{"compound": "Si5GeP8", "space_group": "Pm", "system": "(010) biaxial strain, ε = +3%", "method": "PBE", "average volume per atom [Å³ per atom]": 21.8}
{"compound": "Nb2GaC MAX phase", "method": "PBE", "average volume per atom [Å³ per atom]": 14.5}
{"compound": "Fe5Co2Pd2Pt", "space_group": "Amm2", "method": "EAM (force field)", "remark": "doubtful: it relaxed to a cell whose proportions differ from the given one's by over 8%", "average volume per atom [Å³ per atom]": 12.2}
{"compound": "GeSiN2", "space_group": "R3m", "system": "(0001) biaxial strain, ε = -1%", "method": "LDA", "average volume per atom [Å³ per atom]": 12.7}
{"compound": "Sr3Hf2SnO9", "space_group": "P-3m1", "system": "(0001) biaxial strain, ε = -1.6%", "method": "PBEsol", "average volume per atom [Å³ per atom]": 13.4}
{"compound": "Ge2SiC", "space_group": "Cm", "system": "ε_[001] = +3%, uniaxial", "method": "PET-MAD-S 1.6 (machine-learned potential)", "average volume per atom [Å³ per atom]": 16.2}
{"compound": "zinc-blende ZnS", "space_group": "F-43m", "system": "at p = 2 GPa", "method": "PBEsol", "average volume per atom [Å³ per atom]": 19.1, "experiment": "ZnS (F-43m) at ambient pressure: volume = 19.84 Å³/atom (diffraction)"}
{"compound": "Ru2SnSeS2", "space_group": "Pc", "system": "(010) biaxial strain, ε = +2%", "method": "SevenNet-0+D3(BJ) (machine-learned potential)", "average volume per atom [Å³ per atom]": 17.6}
{"compound": "TiZr2O6", "space_group": "C222", "method": "optB88-vdW", "average volume per atom [Å³ per atom]": 23.4}
{"compound": "orthorhombic perovskite ScAlO3", "method": "rigid-ion Morse (force field)", "average volume per atom [Å³ per atom]": 9.5, "experiment": "volume = 9.30 Å³/atom (293 K, diffraction)"}
{"compound": "Mo4S7Se", "space_group": "Pm", "system": "ε_[010] = +1.5%, uniaxial", "method": "GFN1-xTB (tight binding)", "remark": "doubtful: it relaxed to a cell whose proportions differ from the given one's by over 8%", "average volume per atom [Å³ per atom]": 18.4}
{"compound": "alpha-CsPbI3", "space_group": "Pm-3m", "system": "at p = 3 GPa", "method": "PET-MAD-S 1.6+D3(BJ) (machine-learned potential)", "average volume per atom [Å³ per atom]": 43.8, "experiment": "CsPbI3 (Pnma) at ambient pressure: volume = 44.39 Å³/atom (293 K, diffraction)"}